DFT-PBEsol gives a sheet of WCrO6 (remark: doubtful) an ionization energy of 7.8 eV.

DFT-PBEsol gives BiHf2KO6 (space group Pmm2, no. 25) (at 5 GPa) a lattice parameter a of 4.037 Å, a lattice constant b of 8.209 Å, a lattice parameter c of 4.116 Å, a mass per unit volume of 8.534 g cm⁻³, an avg. NN distance rNN of 2.127 Å and a shortest K–neighbor distance in the first coordination shell of 2.820 Å.

DFT-PBE gives C5Ti8 (space group R-3m, no. 166) (+3% (0001) biaxial strain) a density of electronic states g(E) within roughly 0.4 eV on either side of the Fermi level of 0.528 states/eV per atom.

PBE0 predicts that MoS2Se2W (space group P-6m2, no. 187) (+0.75% [1-100] uniaxial strain) has a calculated bandgap energy of 2.0 eV. Experiment gives MoS2Se2W (alloy, P63/mmc) an optical gap of 1.74 eV (nanostructure, UV-Vis absorbance).

MS2 predicts that O4TaV (space group Cmmm, no. 65) (at 20 GPa) has a magnetic moment of 0.3 μB per atom.

DFT (r2SCAN) gives Li2NbO6Ta (space group R-3, no. 148) a CBM effective mass of 0.65 m_e.

DFT-PBEsol gives a sheet of F2Na a density of electronic states g(E) within roughly 0.4 eV on either side of the Fermi level of 0.203 states/eV per atom.

DFT-PBEsol gives O4SiSn (space group P21, no. 4) (+3.6% [100] uniaxial strain, lateral dimensions fixed) a harmonic mean of the directional hole effective masses of 4.518 m_e, an energy difference ΔE with respect to the unstrained lattice of 1.246 meV atom⁻¹ and a tension-positive uniaxial stress of 1.190 GPa.

DFT-PBEsol gives cubic perovskite KBiO3 (space group Pm-3m) an isotropic Poisson ratio (VRH) of 0.200, a longitudinal sound velocity vl (polycrystalline) of 5.381 km s⁻¹, a transverse acoustic velocity vT in polycrystalline form of 3.295 km s⁻¹ and a Debye temperature from elastic wave velocities of 439.0 K.

DFT-PBE predicts that Ca2Ge2MgPb (space group P-4m2, no. 115) (+2.4% (110) biaxial strain) has a lattice parameter a of 5.078 Å, a lattice parameter c of 6.979 Å, a mass per unit volume of 4.219 g cm⁻³, an avg. NN distance rNN of 3.073 Å, a shortest Ca–neighbor distance in the first coordination shell of 3.106 Å and a longest Ca bond length in the first coordination shell of 3.654 Å.

DFT-PBEsol predicts that CdMg2Te4Zn (space group Cm, no. 8) has a calculated bandgap energy of 1.2 eV.

DFT-PBE predicts that W3MoSe6Te2 (space group Pm) has a calculated minimum direct energy gap of 0.954 eV.